Simulation summary

In experiments on SnO2 (P42/mnm), the thermal conductivity is 55 W/(m K) (rutile, in the basal plane) and the thermal conductivity is 98 W/(m K) (along c, 300 K).
Task: estimate the r²SCAN result for rutile tin dioxide (P42/mnm).
Answer: lattice thermal conductivity along the a axis at 300 K from the Boltzmann transport equation with r2SCAN 39.22 W m-1 K-1, b-axis κl at T = 300 K obtained by solving the BTE with the r²SCAN functional 39.22 W m-1 K-1, c-axis phonon thermal conductivity κph at T = 300 K (Boltzmann transport equation, r²SCAN meta-GGA) 59.92 W m-1 K-1, phonon MFP at 50% of cumulative κL at 300 K from the Boltzmann transport equation with r2SCAN 80.4 nm, isotopically pure average lattice thermal conductivity at 300 K (r2SCAN, BTE) 48.75 W m-1 K-1 and four-phonon scattering rate of heat-carrying phonons normalized to their total rate at 300 K (Boltzmann equation, r2SCAN functional) 3.8 %

Task: estimate the r²SCAN result for the (10-11) surface of HfFeGe (P-62m).
Answer: surface energy σ 2.09 J m-2

Q: What does r²SCAN give for the tetragonal ZrTi2Sb(101) surface (P42/mmc)?
A: The surface energy σ is 1.42 J m-2.

Task: estimate the B3LYP, of the electrons alone, at long wavelengths result for monoclinic Zn2HfO4 (C2/m).
Answer: linear birefringence 0.080 and refractive index 1.904

Task: estimate the r²SCAN+rVV10 result for monoclinic AuInTe2 (C2/c).
Answer: V/N 31.4 A^3/atom

Q: What does r²SCANh give for GaSiO3 (C2/c)?
A: The V/N is 15.0 A^3/atom.

Q: What does Boltzmann equation in the hybrid HSE06 give for Gd3CuO6 (P-1) (temperature: 300)?
A: The mean relative phonon linewidth at 300 K (BTE, HSE06) is 2.69 % and the fractional contribution of the wave-like channel to κph at T = 300 K (BTE, HSE06 force constants) is 13.24 %.

Task: estimate the r²SCAN result for hexagonal Ba3(BO3)P (P63/mmc).
Answer: modulus of elasticity in shear 30 GPa and modulus of elasticity 75 GPa

Q: What does HSE give for orthorhombic CrRuP (Pnma)?
A: The calculated Eg is 0.31 eV.

Q: What does Boltzmann equation in the hybrid HSE06 give for Ca3Al2O6 (R3) (temperature: 300)?
A: The mean relative phonon linewidth at 300 K (BTE, HSE06) is 10.87 %.

Task: estimate the Meep, on r²SCAN result for rhombohedral CoRu2S4 (R3m).
Answer: 193 nm extinction ratio as a wire-grid polarizer 25.6 dB and transmission of the wire grid at 193 nm 28 %

Q: What does r²SCAN+rVV10 give for InAl7Sb8 (F-43m)?
A: The r2SCAN Boltzmann-transport lattice thermal conductivity κl along the best-conducting direction at 300 K is 27.04 W m-1 K-1 and the increase in lattice thermal conductivity on isotopic purification at 300 K (dispersion-corrected r2SCAN) is 1.9 %.

Task: estimate the r²SCAN+rVV10 result for tetragonal Ag2HgSnTe4 (I-42m) (remark: without scattering by electrons).
Answer: lattice thermal conductivity along the a axis at 300 K from the Boltzmann transport equation with r2SCAN 0.71 W m-1 K-1, b-axis κl at T = 300 K obtained by solving the BTE with the r²SCAN functional 0.71 W m-1 K-1, c-axis phonon thermal conductivity κph at T = 300 K (Boltzmann transport equation, r²SCAN meta-GGA) 0.70 W m-1 K-1, isotopically pure average lattice thermal conductivity at 300 K (r2SCAN, BTE) 0.71 W m-1 K-1 and r2SCAN Boltzmann-transport lattice thermal conductivity κl along the best-conducting direction at 300 K 0.71 W m-1 K-1

Task: estimate the r²SCAN+rVV10 result for monoclinic Ta12WO33 (C2).
Answer: V/N 13.7 A^3/atom

Q: What does r²SCAN give for NbMoGaC (P-3m1)?
A: The ρph(300 K) along the best-conducting direction (r2SCAN, SOC-corrected where applicable) is 24.13 μΩ cm.

Task: estimate the r²SCAN+rVV10 result for the (001) surface of Pb3Tb14Se24 (C2) (remark: 4f levels left out).
Answer: ionization potential 5.33 eV

Q: What does r²SCAN, on the structure from HSEsol, of the electrons alone, at long wavelengths give for rhombohedral CaGe3Se4 (R3m)?
A: The refractive index from the r2SCAN meta-GGA is 4.102 and the birefringence Δn (r2SCAN) is 0.305.

Q: What does HSE give for orthorhombic CaTi2SnO6 (Pmn21)?
A: The magnetic moment per atom is 0.00 Bohr magnetons per atom.

Task: estimate the Boltzmann equation in r²SCAN, with Mg's mass set to 65.4 result for MgP2O6 (C2/c) (temperature: 300, mass of: Mg, mass: 65.4).
Answer: coherence fraction κC/(κP + κC) at 300 K from r2SCAN BTE calculations with one element's mass modified 4.61 %, four-phonon scattering fraction for heat-carrying modes at 300 K from the Boltzmann transport equation with r2SCAN and an altered atomic mass for one element 14.5 %, mean free path above which phonons carry half of the heat at 300 K (Boltzmann transport equation, r²SCAN, altered mass for one element) 13.6 nm, κph,a (300 K, r2SCAN BTE, modified mass for one atomic species) 4.79 W m-1 K-1, κl,b (300 K, BTE, r2SCAN, mass substitution on one element) 4.81 W m-1 K-1 and c-axis lattice thermal conductivity at 300 K from the Boltzmann transport equation in r2SCAN with the atomic mass of one element altered 11.42 W m-1 K-1

Task: estimate the r²SCAN result for the (110) surface of Rh2FeAl (Fm-3m).
Answer: surface energy σ 2.08 J m-2

Task: estimate the Meep, on r²SCAN+rVV10 result for cubic MgRhBi (F-43m).
Answer: contrast for dense lines and spaces on the mask 96.4 % and mask-induced best-focus difference between two pitches 5.1 nm

Task: estimate the r²SCAN result for Ru2VGa (Fm-3m).
Answer: density 10.06 g/cm³, E_hull (compound itself excluded from the hull) -145 meV atom⁻¹, cohesive energy 5.58 eV per atom and total density of states (TDOS) at EF 0.13 per eV per atom

Experimentally, FeSO4 (Pnma) has a volume of 11.81 Å³/atom (293 K, diffraction).
Task: estimate the r²SCAN+U result for beta-ferrous sulfate.
Answer: V/N 11.9 A^3/atom

Task: estimate the perturbation theory (r²SCAN) result for orthorhombic GeSeS (I212121) (temperature: 900, bands: hse06, carriers: holes, doping: 19).
Answer: ion-clamped dielectric constant passed to AMSET 6.2

Q: What does DD-RSH-CAM give for monoclinic Ca4Al2Si2O11 (C2)?
A: The calculated Eg is 8.38 eV.

Q: What does r²SCAN give for orthorhombic SrCaMgP2 (Cmc21)?
A: The high-frequency dielectric constant ε∞ (r2SCAN) is 7.09.

Task: estimate the r²SCAN+rVV10 result for hexagonal Pd2SbTe (P-6m2).
Answer: spin polarization P of the electric current (P < 0 for minority spin) 0.00 %, rms Fermi velocity 7.20 10⁵ m/s, ωp,min over all directions 5.39 eV, product of bulk resistivity and electron mean free path 12.1 10⁻¹⁶ Ω m², ρλ along the best axis 11.8 10⁻¹⁶ Ω m² and worst-axis ρλ product 12.8 10⁻¹⁶ Ω m²

Q: What does r²SCAN+DMFT at 600 K with a fixed double counting, paramagnetic, with an assumed rate for phonons give for orthorhombic TbFe2Al10 (Cmcm) (remark: with mostly assumed scattering)?
A: The ρ_DMFT(600 K) is 137 μΩ cm and the paramagnetic DMFT Seebeck coefficient at 600 K is -24 uV/K.

Task: estimate the r²SCAN+rVV10 result for the orthorhombic Sc5Rh4Si6(011) surface (Immm).
Answer: surface energy σ 1.73 J m-2

Task: estimate the r²SCAN result for cubic Mn2Ga3 (P4132).
Answer: density 6.85 g/cm³, E_hull (compound itself excluded from the hull) 91 meV atom⁻¹, cohesive energy 3.11 eV per atom and total density of states (TDOS) at EF 0.50 per eV per atom

Task: estimate the HSE result for Na2ZnSi3O8 (P21).
Answer: calculated Eg 5.86 eV

Q: What does r²SCAN give for rhombohedral LaAu8Bi3 (R3m)?
A: The bulk elastic modulus is 104 GPa.